Calculated properties

SrBa2Br5Cl (Cm) / MS1 (remark: doubtful: it includes the strain energy of another functional's geometry) / formation energy from the elements: -2.47 eV/atom
SnSi<sub>6</sub>C (P-42m) / BLYP / volume: 19.9 Å3/atom
Sc2PbHfO6 (R3) / DFT-PBEsol / volume: 12.8 Å3/atom
TaS (P-6m2) / r2SCAN-L / electronic DOS in a window of about ±0.2 eV centered on the Fermi energy: 0.626 states/eV per atom / mean Fermi speed: 6.241 10⁵ m/s
YMnSi (P4/nmm) / optB88-vdW / electronic DOS in a window of about ±0.2 eV centered on the Fermi energy: 0.842 states/eV per atom / spin polarization near the Fermi level: -38.21 % / largest atomic spin magnetic moment: 1.959 μB
MgZnS2 (P3m1) / vdW-DF-cx / calculated band gap: 2.52 eV
InGa<sub>5</sub>Sb<sub>6</sub> (Pmm2) / PET-OMat-S (machine-learned potential) / Voigt–Reuss–Hill shear modulus: 25.42 GPa / E<sub>Hill</sub>: 63.27 GPa / ν<sub>H</sub>: 0.245 / theoretical Vickers hardness (H<sub>v</sub>, empirical model): 3.838 GPa / polycrystalline longitudinal sound velocity: 3.758 km s⁻¹ / polycrystalline shear wave velocity: 2.185 km s⁻¹
AuBPAs (Pmm2) / MS-PBEl / formation energy from the elements: -0.08 eV/atom
Sr<sub>2</sub>Zn<sub>2</sub>In<sub>2</sub>GaSn<sub>3</sub> (C2) / DFT (r2SCAN) / mean radius of the first coordination shell around the tin site: 3.021 Å
CaPtGeSi<sub>2</sub> (I4mm), at the lattice parameters of CaNiGeSi<sub>2</sub> / hybrid DFT (HSE06) / softest optical mode frequency at q = 0 (negative if unstable): 106.4 1/cm
FrLuSe2 (R-3m), -0.8% biaxial strain in the (10-10) plane / DFT (r2SCAN) / softest optical mode frequency at q = 0 (negative if unstable): 45.18 1/cm / one-third of the trace of the high-frequency dielectric tensor: 5.329 / static refractive index n(0) averaged over directions: 2.308
Zn2Cd2SSeTe2 (Fmm2) / TASK / conduction-band effective mass: 0.16 m0
ZnPb<sub>4</sub>Se<sub>2</sub>Te<sub>3</sub> (I-4m2), at the lattice parameters of ZnHg<sub>4</sub>Se<sub>2</sub>Te<sub>3</sub> / DFT-PBEsol (remark: without LO-TO splitting) / highest phonon wavenumber at q = 0 (without LO–TO splitting): 251 1/cm
Ag<sub>2</sub>CdGeS<sub>4</sub> (I-42m) / DFT (r2SCAN) / calculated band gap: 0.95 eV; vs measured: Ag2CdGeS4 (Pna21): band gap = 2.32 eV (UV/vis/NIR diffuse reflectance)
NiAuIn<sub>2</sub> (P-3m1) / DFT-PBEsol / volume: 19.3 Å3/atom
Ta2NbN3 (P63/mmc) / PET-MAD-S 1.6 (machine-learned potential) (remark: without LO-TO splitting) / highest phonon wavenumber at q = 0 (without LO–TO splitting): 545 1/cm